compound; space group; system; observed; theory; remark; result
Pb4C3Ge; P-4m2; pressurized to 6 GPa; -; PBE; -; D(E) averaged from about 0.2 eV below to about 0.2 eV above EF 0.151 states/eV per atom
TaTiAl10; P312; -; -; PBEsol; -; volume 16.0 Å³/atom
hexagonal CdTe; -; -; CdTe (wurtzite, P63mc): band gap = 1.53 eV (nanostructure, micro-photoluminescence); GW (G₀W₀@PBE); -; calculated bandgap energy 1.33 eV
AlB3N3P; Pmm2; -; -; HSE06@PBE; -; calculated lowest direct band-gap energy E_dir 2.364 eV
MgTiO3; P4mm; -; MgTiO3 (R-3): formation enthalpy = -3.26 eV/atom (298 K, Kubaschewski's thermochemical tables); rev-vdW-DF2; -; formation energy from the elements -2.95 eV/atom
TiMo2NiSi4; Pm; -; -; LDA (VWN); -; D(E) averaged from about 0.2 eV below to about 0.2 eV above EF 0.501 states/eV per atom
ordered KAgSe0.5Te0.5; P4mm; -; -; PET-OMat-S (machine-learned potential); -; lowest ω_opt(Γ) (< 0 if imaginary) 23.42 cm-1
Ba3ZrTi2O9; P4/mmm; +3% equibiaxial strain in (100); -; HSE03; -; calculated bandgap energy 2.89 eV
cubic perovskite SrNbO3; Pm-3m; uniaxial strain ε = -1% along [001]; -; PBEsol; doubtful; D(E) averaged from about 0.2 eV below to about 0.2 eV above EF 0.233 states/eV per atom
Sn3N4; I-43d; -; Sn3N4 (Fd-3m): band gap = 1.6 eV (powder, soft X-ray absorption and emission spectroscopy); rev-vdW-DF2; -; calculated lowest direct band-gap energy E_dir 0.399 eV
CrBr3; -; 2D form; -; HSE06; -; max. atomic spin moment ms 2.983 μB
beta-Co; -; uniaxial strain ε = -1.5% along [110]; unstrained Co (Fm-3m): volume = 11.13 Å³/atom (291 K, diffraction); EAM (force field); -; volume 11.2 Å³/atom
antiperovskite Co3ZnN; -; FM; -; r2SCAN; -; "D(E) averaged from about 0.4 eV below to about 0.4 eV above EF 0.553 states/eV per atom; spin polarisation near the Fermi level -51.09 %; max. atomic spin moment ms 1.244 μB"
TaS2; -; 2D form, biaxially strained in plane by -0.8%; -; PBE; -; "D(E) averaged from about 0.2 eV below to about 0.2 eV above EF 0.744 states/eV per atom; energy relative to the unstrained structure 2.083 meV atom⁻¹; avg. in-plane σ2D (tension > 0) -1.295 N/m"
HfW2VN2; P4mm; at 2 GPa; -; PBE; -; D(E) averaged from about 0.2 eV below to about 0.2 eV above EF 0.404 states/eV per atom
TiPdSi; F-43m; -; -; PBE+SOC; -; volume 16.9 Å³/atom
SnSe; -; 2D form; -; PBE; -; lowest ω_opt(Γ) (< 0 if imaginary) 45.62 cm-1
ScTi6Nb; P-6m2; [1-100]–[0001] shear strain: +4.5%; -; PBEsol; -; "average nearest-neighbor distance ⟨dNN⟩ 2.822 Å; minimum first-shell distance around Sc 2.867 Å; longest Sc–neighbour distance in the first coordination sphere 2.978 Å"
Y2O3; P21/m; +0.75% equibiaxial strain in (010); unstrained Y2O3 (cubic, Ia-3): band gap = 5.6 eV; GLLB-SC; -; calculated bandgap energy 5.88 eV
Al4N3F3; C2; +2% biaxial strain in the (001) plane, other dimensions held; -; HSE06@PBE; -; calculated lowest direct band-gap energy E_dir 4.253 eV
TaWCo6; Fm-3m; -; -; PBEsol; doubtful: the average over energy may be far from the value at the Fermi level itself, and can even change the other way; D(E) averaged from about 0.2 eV below to about 0.2 eV above EF 0.913 states/eV per atom
ordered ZnS0.5Se0.5; R3m; -; -; PET-OMat-S (machine-learned potential); -; relative energy E_rel (reference: Pmn21 structure) 0.36 meV atom⁻¹
Lu4Ti3O12; R-3; -; -; PW91; -; calculated bandgap energy 2.70 eV
NaInSnO4; Pmc21; -; -; SevenNet-l3i5 (machine-learned potential); -; formation energy from the elements -1.64 eV/atom
ordered Si0.5Sn0.5; P63/mmc; -; -; PBEsol; -; "D(E) averaged from about 0.2 eV below to about 0.2 eV above EF 0.547 states/eV per atom; average vF 9.823 10⁵ m/s"
Sc5AlN6; C2/m; +2% equibiaxial strain in (001); -; PBE; doubtful: the gap is so narrow that the bands may be crossed or inverted; calculated bandgap energy 0.12 eV
NaFeO2; C2/m; +1% uniaxial strain along [001]; unstrained NaFeO2 (Pna21): volume = 13.60 Å³/atom (diffraction); PBEsol; -; volume 10.5 Å³/atom
Cr5FeSe3Te3; P3m1; -; -; PBEsol; -; magnetic moment per atom 1.48 μB/atom
tetragonal perovskite RbTaO3; P4mm; -; -; r2SCAN+D3(BJ)-ATM; -; electron band mass 0.44 m_0
Fe2CO; R-3m; -; -; PET-OMat-S (machine-learned potential); -; "Voigt–Reuss–Hill shear modulus 17.61 GPa; Young's modulus E in the Hill approximation 50.00 GPa; elastic constant C11 151.3 GPa; elastic constant C12 79.56 GPa; elastic constant C13 74.18 GPa; elastic constant C33 181.6 GPa"
VTaC2; R-3m; +1% biaxial strain in the (0001) plane; -; PBE; -; "D(E) averaged from about 0.2 eV below to about 0.2 eV above EF 0.440 states/eV per atom; average vF 4.694 10⁵ m/s; energy relative to the unstrained structure 3.960 meV atom⁻¹; average in-plane stress (tensile positive) 6.246 GPa"
ordered KBeAs0.5P0.5; P-6m2; -; -; PBE; -; calculated bandgap energy 0.86 eV